{"formula": "MnCo3Fe2Ni2", "sg": "P-4m2", "xc": "PBEsol", "remark": "not the ground state", "DOS within ~0.2 eV of E_F [states/eV per atom]": 1.131, "spin polarization near the Fermi level [%]": -2.04, "largest on-site spin moment [Bohr magnetons]": 2.217, "magnetocrystalline anisotropy energy (positive for an easy axis) [meV/atom]": 0.015, "magnetocrystalline anisotropy energy density (positive for an easy axis) [MJ/m³]": 0.230, "m_L (most magnetic element) [Bohr magnetons]": 0.047}
{"formula": "C4H4Cl2", "sg": "P-1, #2", "xc": "r2SCAN+D3(BJ)", "formation energy per atom [eV/atom]": -0.09}
{"formula": "BaScRhO6", "sg": "P-31c, #163", "case": "(0001) biaxial strain, ε_∥ = -3%, ε_⊥ = 0", "xc": "r2SCAN", "DOS within ~0.4 eV of E_F [states/eV per atom]": 0.552, "largest on-site spin moment [Bohr magnetons]": 1.024, "mean in-plane stress σ_∥ (positive = tensile) [GPa]": -7.959}
{"formula": "Sc3Zr2Co2", "sg": "C2/m, #12", "xc": "PBEsol", "volume [A^3/atom]": 18.7}
{"formula": "FePt3Cd2", "sg": "P4/mmm", "xc": "PBEsol", "remark": "without LO-TO splitting", "ω_max(Γ) [cm⁻¹]": 254}
{"formula": "Mg2CdHgTe4", "sg": "I-4, #82", "case": "+3% equibiaxial strain in (001)", "xc": "PBEsol", "volume [A^3/atom]": 34.4}
{"formula": "TaCoAg2Al4", "sg": "P4/mmm", "xc": "PBEsol+DMFT", "largest long-lived d-shell local moment in the paramagnetic state [Bohr magnetons]": 0.828, "instantaneous d-shell moment (maximum over sites) [Bohr magnetons]": 1.574, "quasiparticle mass enhancement factor m*/m_b": 1.785}
{"formula": "MgSc2Pb2", "sg": "P4/mbm, #127", "xc": "LDA", "DOS within ~0.2 eV of E_F [states/eV per atom]": 0.510}
{"formula": "C10H12Cl2AgN4O2", "sg": "P-1", "case": "at 1.5 GPa", "xc": "LDA", "calculated energy gap [eV]": 0.00}
{"formula": "RuCuCo2Al4", "sg": "I4/mmm, #139", "xc": "BLYP", "volume [A^3/atom]": 13.1}
{"formula": "C18H14N2S4", "sg": "P21/c", "case": "-1% biaxial strain in the (100) plane", "xc": "rVV10", "volume [A^3/atom]": 10.8, "experiment": "unstrained C18H14N2S4 (P21/c): volume = 11.28 Å³/atom (295 K, diffraction)"}
{"formula": "Zr6PdSe2", "sg": "P-62m, #189", "case": "external pressure of 10 GPa", "xc": "LDA", "DOS within ~0.2 eV of E_F [states/eV per atom]": 0.570}
{"formula": "ZrTiC2", "sg": "P-3m1, #164", "xc": "HSE06", "volume [A^3/atom]": 11.5}
{"formula": "Nb5CN4", "sg": "R-3m", "case": "at 15 GPa", "xc": "SevenNet-0 (machine-learned potential)", "volume [A^3/atom]": 10.6}
{"formula": "MoRh3Pt4", "sg": "I4/mmm, #139", "xc": "r2SCAN", "volume [A^3/atom]": 14.7}
{"formula": "ScInAlN3", "sg": "P3m1, #156", "case": "uniaxially strained by +2.4% along [0001]", "xc": "PBEsol", "harmonic mean of the directional hole effective masses [m_0]": 0.498, "strain energy per atom [meV/atom]": 3.374, "longitudinal stress in uniaxial tension (+) or compression (−) [GPa]": 3.661}
{"formula": "C3Cl6", "sg": "P-1, #2", "xc": "HSE06+D3(BJ)", "calculated minimum vertical band gap [eV]": 4.543}
{"formula": "BaLuP2O8", "sg": "P-3m1", "case": "-1% biaxial strain in the (0001) plane", "xc": "PET-OMAD-S (machine-learned potential)", "volume [A^3/atom]": 15.3}
{"formula": "Pt2Ir3Al5", "sg": "P4/mmm, #123", "xc": "mBEEF", "DOS within ~0.2 eV of E_F [states/eV per atom]": 0.213}
{"formula": "Al2STe2", "sg": "Imm2", "xc": "PET-OMat-S (machine-learned potential)", "volume [A^3/atom]": 30.5}
{"formula": "FeRh2Al", "sg": "P4/mmm", "case": "on the lattice of FeRh2In", "xc": "WC", "m_L (most magnetic element) [Bohr magnetons]": 0.067}
{"formula": "Ti3TaMn4", "sg": "C2/m, #12", "xc": "AM05", "calculated energy gap [eV]": 0.00}
{"formula": "CuS2C2O6F6", "sg": "P-1, #2", "xc": "HSE06+D3(BJ)", "net spin moment [Bohr magnetons per atom]": 0.06}
{"formula": "Fe2MnPd", "sg": "Fm-3m", "case": "at 5 GPa", "xc": "MS-PBEl", "DOS within ~0.2 eV of E_F [states/eV per atom]": 0.845, "average band velocity magnitude at E_F [10⁵ m/s]": 3.044, "spin polarization near the Fermi level [%]": -63.85, "largest on-site spin moment [Bohr magnetons]": 3.123}